Calculated properties

DFT (PBEsol) run on Co3Fe (Pm-3m) finished: total magnetic moment per atom = 1.82 μB/atom
DFT (PBEsol) run on Bi2MnFeO6 (R3), under biaxial strain of +3% in the (0001) plane finished: total magnetic moment per atom = 0.70 μB/atom
DFT (PBEsol) run on Cu2MnGaTe4 (I-4), under biaxial strain of +0.8% in the (001) plane finished: total magnetic moment per atom = 0.50 μB/atom
PBE+U run on K3Fe2CoF9 (P4/mmm) finished: total magnetic moment per atom = 0.33 μB/atom
rSCAN run on Ba2TiRuO6 (P4/mmm), under biaxial strain of +0.5% in the (100) plane (remark: doubtful) finished: total magnetic moment per atom = 0.01 μB/atom
optB88-vdW run on NbMoIr3Co3 (Pm) finished: total magnetic moment per atom = 0.09 μB/atom
DFT (PBEsol) run on FeCoMn2 (F-43m) finished: total magnetic moment per atom = 1.69 μB/atom
AM05 run on AgCuCoSn (R3m) finished: total magnetic moment per atom = 0.28 μB/atom
DFT (PBE) run on CoFe2Ni (P4/mmm) finished: total magnetic moment per atom = 1.83 μB/atom
DFT (PBEsol) run on Pb4MnS2Te3 (C2/m), +3% biaxial strain in the (001) plane finished: total magnetic moment per atom = 0.50 μB/atom
r2SCAN meta-GGA run on MnZrO3 (R3c) (remark: not the ground state) finished: total magnetic moment per atom = 1.00 μB/atom
DFT (PBE) run on Mn2IrCoGe2 (P-6m2), +2% biaxial strain in the (0001) plane finished: total magnetic moment per atom = 1.02 μB/atom
DFT (PBE) run on Fe2Ni (Fmmm) finished: total magnetic moment per atom = 1.88 μB/atom
DFT (PBEsol) run on GdNi5 (P6/mmm) finished: total magnetic moment per atom = 1.37 μB/atom; vs observed: saturation moment per atom 1.033 μB
rev-vdW-DF2 run on CrPtS4 (P2/m), +1.5% strain applied along the [001] axis finished: total magnetic moment per atom = 0.40 μB/atom
DFT (PBEsol) run on rutile VO2, under biaxial strain of -1% in the (001) plane finished: total magnetic moment per atom = 0.33 μB/atom
r2SCAN meta-GGA run on Mn2BiCl (P3m1), P = 6 GPa finished: total magnetic moment per atom = 0.00 μB/atom
r2SCAN meta-GGA run on HfTiMoS6, free-standing 2D crystal, at the lattice parameters of HfSnMoS6 finished: total magnetic moment per atom = 0.22 μB/atom
rSCAN run on BeCu4O6 (R-3m) (remark: doubtful) finished: total magnetic moment per atom = 0.00 μB/atom
PBE+U run on Eu2AgAl6Si4 (R-3m) finished: total magnetic moment per atom = 0.00 μB/atom
r2SCAN meta-GGA run on LiNbO3-type InFeO3, under biaxial strain of +2% in the (11-20) plane (remark: not the ground state) finished: total magnetic moment per atom = 1.00 μB/atom
DFT-LDA run on body-centered cubic Co finished: total magnetic moment per atom = 1.65 μB/atom; vs observed: saturation moment per atom 1.41 μB (bcc)
RPBE run on Sr2RuSnO6 (C2/m) finished: total magnetic moment per atom = 0.20 μB/atom
r2SCAN meta-GGA run on FeHfNb2O8 (P2) finished: total magnetic moment per atom = 0.33 μB/atom
PBE+U run on InCrO3 (R3c) finished: total magnetic moment per atom = 0.60 μB/atom
DFT (PBE) run on Ru11Co (Pmm2) finished: total magnetic moment per atom = 0.07 μB/atom
DFT (PBE) run on CoCuAl (Pm), P = 5 GPa finished: total magnetic moment per atom = 0.17 μB/atom
WC run on La2FeScO6 (R-3), -3% uniaxial strain along [0001] finished: total magnetic moment per atom = 0.47 μB/atom
r2SCAN meta-GGA run on HfVSn2S8 (C2/m) finished: total magnetic moment per atom = 0.08 μB/atom
DFT (PBEsol) run on L12 Fe3Ni (Pm-3m), -3.6% biaxial strain in (111), no Poisson relaxation finished: total magnetic moment per atom = 1.19 μB/atom
DFT-LDA run on spinel Ni2GeO4, FM finished: total magnetic moment per atom = 0.57 μB/atom
r2SCAN meta-GGA run on MnAs (P63/mmc) finished: total magnetic moment per atom = 1.85 μB/atom; vs observed: saturation moment per atom 1.7 μB (hexagonal NiAs-type, single crystal, 0 K, magnetization)